First-principles data

PBEsol gives Hf3ZrO8 in Amm2 (+1% uniaxial strain along [001]) an average volume per atom of 11.0 A^3/atom.
SevenNet-l3i5+D3(BJ) (machine-learned potential) predicts that tetragonal InSc$_4$N$_5$ in I4/mmm, no. 139 (+1.5% (001) biaxial strain, out-of-plane dimension fixed) has an elastic strain energy of 7.643 meV/atom and a mean in-plane stress (negative in compression) of 6.747 GPa.
PBE+D3(BJ) gives rhombohedral scandium(III) chloride (ScCl$_3$) in R$\bar{3}$, no. 148 a cell length a of 6.351 Å, a volumetric mass density of 2.437 g/cm³, an average nearest-neighbor distance of 2.490 Å, a shortest Sc–neighbor distance in the first coordination shell of 2.490 Å and a largest Sc–ligand distance in the first coordination shell of 2.490 Å. As measured, ScCl3 (R-3) has a = 6.384, c = 17.78 Å (BiI3 type) and a density of 2.39 g/cm³ (rhombohedral, 298 K, X-ray density).
PBE gives an ultrathin sheet of Mo$_2$SSe$_3$ (remark: doubtful) an ionization energy of 5.26 eV.
MACE-MPA-0 (machine-learned potential) gives zinc-blende mercuric selenide (+2.4% (111) biaxial strain, out-of-plane dimension fixed) an elastic strain energy of 10.31 meV/atom and a mean in-plane stress (negative in compression) of 2.140 GPa.
HSE06 gives tetragonal SnSi$_3$ in P$\bar{4}$m2, no. 115 (+2% (110) biaxial strain, out-of-plane dimension fixed) a calculated smallest direct gap of 1.039 eV.
MACE-MPA-0 (machine-learned potential) gives rhombohedral Al$_3$ScZn$_2$O$_8$ in R$\bar{3}$m, no. 166 a bulk modulus B$_0$ of 180 GPa.
PET-OMAD-S (machine-learned potential) predicts that defect chalcopyrite cadmium gallium selenide in I$\bar{4}$, no. 82 has an average volume per atom of 25.3 A^3/atom. Experimentally, it has a volume of 25.28 Å³/atom (diffraction).